At the optB88-vdW level, AlB2-type hafnium diboride (P6/mmm, hexagonal) (-1.6% strain applied along the [0001] axis) shows a volume per atom of 9.8 Å³ per atom. Measurements on unstrained HfB2 (P6/mmm) find a volume of 9.90 Å³/atom (diffraction).

At the DFT-PBE level, AlYO3 (P3m1, trigonal) (under biaxial strain of -1% in the (0001) plane) shows a volume per atom of 12.6 Å³ per atom. Measurements on unstrained AlYO3 (P63/mmc) find a volume of 12.34 Å³/atom (diffraction).

According to PBE+U, CsMnBO3 (P2_13, cubic) has a volume per atom of 16.7 Å³ per atom.

According to EAM (force field), α-zirconium (P6_3/mmc, hexagonal) (under biaxial strain of +1% in the (10-10) plane) has a volume per atom of 23.6 Å³ per atom. In experiments on unstrained Zr (P63/mmc), the volume is 23.28 Å³/atom (diffraction).

According to DFT-r2SCAN, SnGe7 (Pmm2, orthorhombic) has a volume per atom of 24.3 Å³ per atom.

According to PBE+D3(BJ), K4AgAuBi2 (C2/m, monoclinic) has a volume per atom of 34.2 Å³ per atom.

At the PBE+D3(BJ) level, Mo3ReS7Te (Cm, monoclinic) shows a volume per atom of 17.9 Å³ per atom.

At the SevenNet-0 (machine-learned potential) level, O3-type NaCrS2 (R-3m) shows a volume per atom of 18.1 Å³ per atom. When it is measured, the volume is 17.77 Å³/atom (300 K, diffraction).

According to PET-OMat-S (machine-learned potential), LiRhAl2 (Fm-3m, cubic) has a volume per atom of 13.7 Å³ per atom. Experiment gives it a volume of 13.35 Å³/atom (diffraction).

According to MACE-MPA-0+D3(BJ) (machine-learned potential), InGaAlSb3 (Imm2, orthorhombic) has a volume per atom of 30.6 Å³ per atom.

At the PET-OMAD-S (machine-learned potential) level, double perovskite Cs2AgSbCl6 (Fm-3m) (-1% uniaxial strain along [001]) shows a volume per atom of 29.4 Å³ per atom. Experiment gives unstrained Cs2AgSbCl6 (Fm-3m) a volume of 30.32 Å³/atom (213 K, diffraction).

At the DFT (LDA) level, PbBiSbSe4 (R3m, rhombohedral) shows a volume per atom of 27.4 Å³ per atom.

According to PBE+U, Gd2Ru7Tl2In14 (Cmmm, orthorhombic) has a volume per atom of 22.2 Å³ per atom.

At the PET-OMat-S (machine-learned potential) level, Ti5Nb2N7 (C2/m) (+0.75% biaxial strain in the (010) plane) shows a volume per atom of 10.1 Å³ per atom.

According to PBE+D3(BJ), Al4SeS3 (P3m1, trigonal) has a volume per atom of 22.2 Å³ per atom.

At the DFT-PBEsol level, SnSi3O8 (Cmmm, orthorhombic) (+2.4% strain applied along the [100] axis) shows a volume per atom of 9.0 Å³ per atom.

According to PET-OMat-S (machine-learned potential), Sr2PbSnO6 (I4/m, tetragonal) (external pressure of 6 GPa) has a volume per atom of 13.9 Å³ per atom.

At the GFN1-xTB (tight binding) level, wurtzite boron phosphide (P6_3mc, hexagonal) (-1.5% strain applied along the [11-20] axis) shows a volume per atom of 11.9 Å³ per atom. Experimentally, unstrained BP (F-43m) has a volume of 11.77 Å³/atom (diffraction).

At the DFT-PBEsol level, Ca2AlTaO6 (P4/mmm, tetragonal) shows a volume per atom of 11.5 Å³ per atom.

According to DFT-r2SCAN, ZrGe2SiO8 (Amm2, orthorhombic) has a volume per atom of 9.9 Å³ per atom.

According to revPBE, β-silicon carbide has a volume per atom of 10.7 Å³ per atom. As measured, it has a volume of 10.35 Å³/atom (diffraction).

According to DFT-PBE, Au3Bi2 (P-3m1) has a volume per atom of 25.2 Å³ per atom.

At the PBE+D3(BJ) level, SnPtS3Se (P3m1, trigonal) shows a volume per atom of 21.1 Å³ per atom.

According to DFT-PBEsol, gamma titanium aluminide has a volume per atom of 15.8 Å³ per atom.